Calculated properties

GeO2 [P6422], on the lattice of TiO2 by r2SCAN (remark: without LO-TO splitting) → highest phonon wavenumber at q = 0 (without LO–TO splitting) 851 cm-1; vs expt.: unstrained GeO2 (rutile, P42/mnm): highest zone-centre phonon = 870 cm⁻¹ (single crystal, B2g, Raman)
SiGe [R-3m], (0001) biaxial strain, ε = +1% by GFN1-xTB (tight binding) (remark: without LO-TO splitting) → highest phonon wavenumber at q = 0 (without LO–TO splitting) 388 cm-1; vs expt.: Si0.5Ge0.5 (diamond-type random alloy, Fd-3m): highest zone-centre phonon = 490 cm⁻¹ (film, 300 K, Raman scattering)